rev-vdW-DF2 predicts that ordered ZrSe0.75S0.25 in Pm-3m (remark: doubtful) has a density of states within about 0.2 eV of the Fermi level of 0.788 states/eV per atom.
PBE+D3(BJ) gives Cu2SnP2Cl2 in Fmm2 (uniaxial strain ε = +2.4% along [001]) a density of states within about 0.2 eV of the Fermi level of 0.329 states/eV per atom, an energy relative to the unstrained cell of 0.357 meV/atom and a uniaxial stress, positive in tension of 0.314 GPa.
MS2 predicts that Ta in Im-3m has a density of states within about 0.2 eV of the Fermi level of 1.287 states/eV per atom and a mean Fermi velocity of 6.220 10⁵ m/s.
DFT (r2SCAN) predicts that MgCd2GeO4 in P3m1 has a density of states within about 0.2 eV of the Fermi level of 0.108 states/eV per atom.
DFT (LDA) predicts that Ba2BiTaO6 in P4/mmm (external pressure of 3 GPa) has a density of states within about 0.2 eV of the Fermi level of 0.087 states/eV per atom.
DFT-PBEsol gives Nb in Fm-3m a density of states within about 0.2 eV of the Fermi level of 1.499 states/eV per atom and a mean Fermi velocity of 5.128 10⁵ m/s.
PBE+D4 gives In2Cd in I4/mmm a density of states within about 0.2 eV of the Fermi level of 0.426 states/eV per atom.
DFT-PBE predicts that MnCo2Ge in Fm-3m has a density of states within about 0.2 eV of the Fermi level of 0.327 states/eV per atom, a mean Fermi velocity of 5.080 10⁵ m/s, a spin polarisation near the Fermi level of 95.88 %, a largest spin moment on one atom of 3.058 μB, a Drude plasma energy (mean over directions) of 4.513 eV and a resistivity times mean free path, ρλ (mean over directions) of 13.22 10⁻¹⁶ Ω m². Experimentally, it has an ordered moment of 3.61 μB (for Mn, spin moment, neutron scattering).
DFT-PBEsol predicts that simple cubic Bi has a density of states within about 0.2 eV of the Fermi level of 0.535 states/eV per atom and a mean Fermi velocity of 17.15 10⁵ m/s.
r2SCAN+rVV10 gives CoCu in P63/mmc a density of states within about 0.2 eV of the Fermi level of 0.515 states/eV per atom, a mean Fermi velocity of 5.350 10⁵ m/s, a spin polarisation near the Fermi level of -43.84 % and a largest spin moment on one atom of 1.927 μB.
DFT-PBEsol predicts that Ni2ZnSi in Fm-3m (on the lattice of Ni2ZnGe) has a density of states within about 0.2 eV of the Fermi level of 0.463 states/eV per atom, a mean Fermi velocity of 6.612 10⁵ m/s, a shear modulus (Hill average) of 38.39 GPa, a Young's modulus (Hill average) of 106.2 GPa, an elastic constant C11 of 174.7 GPa and an elastic constant C12 of 140.5 GPa.
MS2 predicts that SnZnSe2 in R-3m has a density of states within about 0.2 eV of the Fermi level of 0.133 states/eV per atom.
WC predicts that YVO3 in Imma has a density of states within about 0.2 eV of the Fermi level of 0.529 states/eV per atom, a spin polarisation near the Fermi level of 98.96 % and a largest spin moment on one atom of 1.411 μB. Experimentally, YVO3 (low-temperature perovskite phase (below 75 K), Pnma) has an ordered moment of 1.72 μB (single crystal, for V, neutron diffraction magnetic refinement).
PBE+D3(BJ) gives TaO2 in R-3m a density of states within about 0.2 eV of the Fermi level of 0.711 states/eV per atom, a mean Fermi velocity of 3.116 10⁵ m/s, a Drude plasma energy (mean over directions) of 4.527 eV, a Drude plasma energy (in the basal plane) of 5.380 eV, a Drude plasma energy (along c) of 1.897 eV and a resistivity times mean free path, ρλ (mean over directions) of 9.594 10⁻¹⁶ Ω m².
r2SCAN+rVV10 gives ReSSe in R3m (lattice fixed to that of WSSe) a density of states within about 0.2 eV of the Fermi level of 0.902 states/eV per atom and a mean Fermi velocity of 2.529 10⁵ m/s.
rev-vdW-DF2 gives ZrTiInC in P-6m2 a density of states within about 0.2 eV of the Fermi level of 0.305 states/eV per atom.
DFT-PBEsol predicts that PrB6 in Pm-3m (remark: not the ground state) has a density of states within about 0.2 eV of the Fermi level of 1.318 states/eV per atom, a spin polarisation near the Fermi level of 90.92 % and a largest spin moment on one atom of 2.008 μB. In experiments on it, the ordered moment is 1.77 μB (for Pr, 1.74 K, neutron diffraction).
DFT (r2SCAN) gives PtSeTe in P3m1 (-3.6% biaxial strain in the (10-10) plane) a density of states within about 0.2 eV of the Fermi level of 0.304 states/eV per atom.
DFT (LDA) gives ordered GaTe0.6S0.4 in I4/mmm (external pressure of 1 GPa) a density of states within about 0.2 eV of the Fermi level of 0.339 states/eV per atom.
GFN1-xTB (tight binding) predicts that GeSi3C3Sn in P3m1 (external pressure of 6 GPa) has a density of states within about 0.2 eV of the Fermi level of 0.121 states/eV per atom.
DFT (r2SCAN) predicts that hexagonal VSi2 has a density of states within about 0.2 eV of the Fermi level of 0.542 states/eV per atom, a shear modulus (Hill average) of 162.8 GPa, a Young's modulus (Hill average) of 379.5 GPa, an elastic constant C11 of 400.1 GPa, an elastic constant C12 of 56.76 GPa and an elastic constant C13 of 79.35 GPa. As measured, it has a shear modulus of 142 GPa, a Young's modulus of 331 GPa, a C11 of 357.8 GPa (experimental value quoted from Chu et al. 1996), a C12 of 50.6 GPa (experimental value quoted from Chu et al. 1996) and a C13 of 68.1 GPa (experimental value quoted from Chu et al. 1996).
PBE+rVV10L predicts that CuZr in Pm-3m (uniaxial strain ε = +1% along [110]) has a density of states within about 0.2 eV of the Fermi level of 1.359 states/eV per atom and a mean Fermi velocity of 2.978 10⁵ m/s.
revPBE predicts that Mg2PdAl in F-43m has a density of states within about 0.2 eV of the Fermi level of 0.257 states/eV per atom and a mean Fermi velocity of 10.35 10⁵ m/s.
WC gives tetragonal rutile VO2 a density of states within about 0.2 eV of the Fermi level of 0.513 states/eV per atom, a spin polarisation near the Fermi level of 92.57 % and a largest spin moment on one atom of 0.824 μB.
DFT (r2SCAN) gives BaSrNbZrO6 in Pmmm (on the lattice of BaSrNbTiO6) a density of states within about 0.2 eV of the Fermi level of 0.224 states/eV per atom.
DFT-PBE predicts that a nanosheet of CdFePBr (remark: not the ground state) has a density of states within about 0.2 eV of the Fermi level of 0.409 states/eV per atom, a spin polarisation near the Fermi level of -51.27 % and a largest spin moment on one atom of 2.648 μB.
DFT (LDA) predicts that SrNi2Ge2 in I4/mmm (uniaxial strain ε = +1% along [001]) has a density of states within about 0.2 eV of the Fermi level of 0.641 states/eV per atom, an energy relative to the unstrained cell of 0.384 meV/atom and a uniaxial stress, positive in tension of 0.681 GPa.
TPSS gives NbMo2S3Se3 in P3m1 a density of states within about 0.2 eV of the Fermi level of 0.284 states/eV per atom.
AM05 predicts that NbWO4 in Cmmm (+1.6% biaxial strain parallel to (001)) (remark: doubtful: the average over energy may be far from the value at the Fermi level itself, and can even change the other way) has a density of states within about 0.2 eV of the Fermi level of 0.485 states/eV per atom.
LAK predicts that VNbN2 in P3m1 has a density of states within about 0.2 eV of the Fermi level of 0.416 states/eV per atom and a mean Fermi velocity of 2.923 10⁵ m/s.
DFT-PBEsol gives BaHfGe2Cl in Cc (+2.4% uniaxial strain along [100]) a density of states within about 0.2 eV of the Fermi level of 0.370 states/eV per atom, an energy relative to the unstrained cell of 2.061 meV/atom and a uniaxial stress, positive in tension of 1.228 GPa.
LAK predicts that W2IrAg in Pmm2 (external pressure of 12 GPa) has a density of states within about 0.2 eV of the Fermi level of 0.583 states/eV per atom and a mean Fermi velocity of 4.257 10⁵ m/s.